[DFT (r2SCAN)] SmNbO4 in C2/c, on the r2SCAN+D4 structure (remark: of the electrons alone, at long wavelengths): refractive index = 2.11, birefringence = 0.109
[HSE06+D3] CsVO3 (cesium vanadium trioxide) in Pbcm: calculated band gap = 4.9 eV [experiment: optical gap = 3.4 eV (absorption edge, approximate)]
[r2SCAN0] magnesium aluminium oxide spinel in Fd-3m: calculated band gap = 8.6 eV
[PET-MAD (a learned potential that was trained on r2SCAN), at its own relaxed structure and not DFT's] Zn2SiO4 (zinc orthosilicate) in R-3: volume = 12 Å³/atom [experiment: volume = 12.42 Å³/atom (diffraction)]
[rVV10] Cs3Sb2Br9 (caesium antimony bromide) in P-3m1: calculated least direct gap = 1.77 eV [experiment: optical gap = 2.3 eV (powder)]
[revPBE] rock-salt NaBr in Fm-3m: elastic constant C33 = 29.9 GPa, elastic constant C44 = 9.3 GPa, elastic constant C66 = 9.3 GPa [experiment: C44 = 9.9 GPa (NaCl type, single crystal, 298 K)]
[PBE0] NiO in Fm-3m: TO phonon at Γ = 381 cm⁻¹ [experiment: zone-centre TO phonon = 401 cm⁻¹ (298 K, infrared absorption)]
[B3LYP] NaYbS2 in R-3m: volume = 23 Å³/atom [experiment: volume = 21.68 Å³/atom (293 K, diffraction)]